Calculated properties

Task: estimate the r2SCAN+U result for RbFePdF6 (P312).
Answer: V/N 17.7 Å^3/atom

Task: estimate the r2SCAN+rVV10 result for Ta$_2$K$_4$S$_{11}$ (P$\bar{1}$).
Answer: V/N 26.1 Å^3/atom

Task: estimate the r2SCAN result for MgSO$_3$ (P2$_1$/c).
Answer: V/N 12.5 Å^3/atom

Q: What does r2SCAN+rVV10 give for C22H25NO5S (P1)?
A: The V/N is 9.1 Å^3/atom.

Task: estimate the r2SCAN result for ZrMgSb (P4/nmm).
Answer: V/N 23.3 Å^3/atom

Q: What does r2SCAN+rVV10 give for NpLiNa$_2$Cl$_8$ (P2/m)?
A: The V/N is 26.0 Å^3/atom.

Task: estimate the r2SCAN result for CaSnS$_3$O$_{12}$ (R3c).
Answer: V/N 15.2 Å^3/atom

Q: What does r2SCAN give for AlZnAg$_2$ (P4/mmm)?
A: The V/N is 15.7 Å^3/atom.

Q: What does r2SCAN give for Ca$_{19}$Sr (P4/mmm)?
A: The V/N is 43.8 Å^3/atom.

Q: What does r2SCAN give for Fe$_3$ScB$_4$ (Cmcm)?
A: The V/N is 8.9 Å^3/atom.

Q: What does r2SCAN give for HfCuAuAl (F-43m)?
A: The V/N is 16.3 Å^3/atom.

Q: What does r2SCAN+rVV10 give for Ag$_3$SbF$_8$ (C222)?
A: The V/N is 16.5 Å^3/atom.

Task: estimate the r2SCAN result for Rh$_2$Zr$_7$Hf$_2$ (C2/m).
Answer: V/N 21.5 Å^3/atom

In the lab, CoYbO3 (Pnma) shows a volume of 10.06 Å³/atom (diffraction).
Q: What does r2SCAN+U give for CoYbO$_3$ (Pnma)?
A: The V/N is 10.1 Å^3/atom.

Q: What does r2SCAN give for RuMoZr$_2$ (P4/mmm)?
A: The V/N is 17.9 Å^3/atom.

Q: What does r2SCAN give for PdRaTeO$_6$ (P312)?
A: The V/N is 15.9 Å^3/atom.